Computed values

V₂TaO (Cmcm, orthorhombic), no spin; r²SCAN; volume: 12.1 Å³ per atom
LiAg16Cu7P8S32 (I-4); r²SCAN; energy of formation: -0.32 eV per atom
CdCa₂As₂ (Cm, monoclinic); r²SCAN; net moment: 0.00 μB per atom
melilite-type MnBa₂Si₂O₇; HSE; computed band gap: 4.39 eV
chalcopyrite InLiSe₂(110) slab; r²SCAN; adsorption energy of whole CH4 in r2SCAN: -0.13 eV
Fe₃Sb₂O₄Br₄ (Cmce, orthorhombic); r²SCAN+U+rVV10; computed least direct gap: 2.36 eV
Pt₃Co(111) slab (Pm3̄m, cubic); the study of a molecule's splitting in DFT (r²SCAN, on a path from the gas that only a learned potential relaxed) (remark: on (111)); barrier to splitting gaseous H2S in r2SCAN: 0.00 eV
GeSiTe₃ (C2/c, monoclinic); r²SCAN+rVV10; net moment: 0.00 μB per atom
Cr₅W₄ (I4/mmm, tetragonal); DFT-LDA; bulk modulus: 309 GPa
AgCaSr₂ (Pnma, orthorhombic); r²SCAN; bulk modulus: 19 GPa
Ag₄LiSb (Cmmm, orthorhombic), neutral Li vacancy defect; r²SCAN with the RPA's correction; energy of a vacancy of Li with the RPA's correction: 1.58 eV
Ti2NbMo2 (R-3m); r²SCAN; elongation of the equilibrium shape: 1.01; flatness of the equilibrium shape: 1; mean surface energy of the equilibrium shape: 2.466 J/m²; formation energy of a 5 nm particle: 0.207 eV per atom; sphericity of the equilibrium shape: 0.97
InV₂C (P6₃/mmc, hexagonal); r²SCAN; net moment: 0.00 μB per atom
Ni7ZnP2 (I4/mmm), (116) surface; RPBE; adsorption energy of whole N2 in RPBE: -0.36 eV
Ti₄SiN₃ (P6₃/mmc, hexagonal); r²SCAN+rVV10; shear modulus: 153 GPa; Young's modulus: 378 GPa
perovskite CeSrO₃; r²SCAN; net moment: 0.00 μB per atom
cubic SnBaO₃; r²SCAN, averaged at 300 K, over all directions; mean hole mass: 1.94 mₑ
In₄SiS₄ (Pa3̄, cubic); r²SCAN; volume: 25.6 Å³ per atom
HfTi2N3 (Immm); GGA-PBEsol; density: 8.68 g/cm³; energy above competing phases: 34 meV/atom; states at Fermi level: 0.39 per eV per atom
Nb₃Se₄ (P6₃/m, hexagonal); GGA-PBEsol; volume: 21.2 Å³ per atom [lab value: volume 21.48 Å³/atom (diffraction)]
FeDySi(001) slab (P4/nmm, tetragonal); BEEF-vdW, on RPBE's structures; adsorption energy of O by BEEF-vdW: -1.86 eV; adsorption energy of C by BEEF-vdW: 2.44 eV; adsorption energy of C less that of O by BEEF-vdW: 4.30 eV
MoCoP2 (P63/mmc); GGA-PBEsol; net moment: 0.00 μB per atom
ilmenite-type SnMgO₃; HSE; complexity factor of the electrons in HSE06: 1; electron mass in HSE06, in the lightest direction: 0.32 mₑ; electron mass in HSE06, in the heaviest direction: 0.34 mₑ; assured complexity factor of the electrons in HSE06: 1; assured density-of-states mass of the electrons in HSE06: 0.32 mₑ; least vertical distance from the electrons' band to the next, near its edge, in HSE06, up to 5 eV: 3.38 eV
ScMgBiSe₄ (P2/m, monoclinic); r²SCAN+rVV10; computed band gap: 0.78 eV